First-principles data

Task: estimate the DFT (r2SCAN) result for NiSi₈Ti₇ in Pm, monoclinic (+2.4% (001) biaxial strain).
Answer: calculated VBM–CBM gap 0.00 eV

Q: What does HSE06@PBE give for pyrite-type magnesium ditelluride?
A: The calculated VBM–CBM gap is 1.77 eV.

Task: estimate the HSE06@PBE result for ordered Mg₀.₇₅Zn₀.₂₅O in P4/mmm, tetragonal.
Answer: calculated VBM–CBM gap 4.56 eV

Q: What does PBE0@PBE give for PbZnS2 in P-6m2 (at 1 GPa)?
A: The calculated VBM–CBM gap is 2.31 eV.

Q: What does revPBE give for InS₃Zr₂ in P3̄m1, trigonal?
A: The calculated VBM–CBM gap is 0.00 eV.

Q: What does r2SCAN+rVV10 give for CGePbSn in P3m1, trigonal?
A: The calculated VBM–CBM gap is 0.00 eV.

Task: estimate the HSE06@PBE result for LiH (lithium hydride) in Fm3̄m, cubic (-3% (111) biaxial strain).
Answer: calculated VBM–CBM gap 3.93 eV

Q: What does DFT (PBE) give for AgCd2InSe4 in P1 (on the lattice of AgZn2InSe4) (remark: doubtful: the cells may differ in a second way, such as a distortion that only some of them made, so their differences needn't come from the stated change)?
A: The calculated VBM–CBM gap is 0.37 eV.

Task: estimate the PBE0@PBE result for HfO₄Sn in P2₁/m, monoclinic (P21/m atomic arrangement with 40% mixed pairs).
Answer: calculated VBM–CBM gap 5.29 eV

Task: estimate the revPBE+D3(BJ) result for Br₃CsCu₂ in Cmcm, orthorhombic.
Answer: calculated VBM–CBM gap 1.84 eV
Experimentally, it has an optical gap of 3.89 eV (powder, photoluminescence excitation peak at room temperature).

Q: What does DFT (PBEsol) give for N₂TaTi in P3m1, trigonal (+1.6% (0001) biaxial strain)?
A: The calculated VBM–CBM gap is 0.00 eV.

Task: estimate the GW (G₀W₀@PBE) result for ordered Sc₀.₅Ga₀.₅N in R3̄m, rhombohedral (+0.5% (101̄0) biaxial strain).
Answer: calculated VBM–CBM gap 2.59 eV

Q: What does DFT-LDA give for FeTe (iron telluride) in Cmme, orthorhombic (+1.2% (001) biaxial strain)?
A: The calculated VBM–CBM gap is 0.00 eV.

Q: What does DFT (PBE) give for InS in I4/mcm (+1.5% uniaxial strain along [001], other dimensions held)?
A: The calculated VBM–CBM gap is 0.36 eV.
When unstrained InS (orthorhombic, Pnnm) is measured, the band gap is 1.9 eV.

Task: estimate the DFT (r2SCAN) result for GeO₂Zn in P3m1, trigonal.
Answer: calculated VBM–CBM gap 0.23 eV

Q: What does DFT (PBEsol) give for antifluorite potassium hexachloroplatinate in Fm3̄m, cubic?
A: The calculated VBM–CBM gap is 1.70 eV.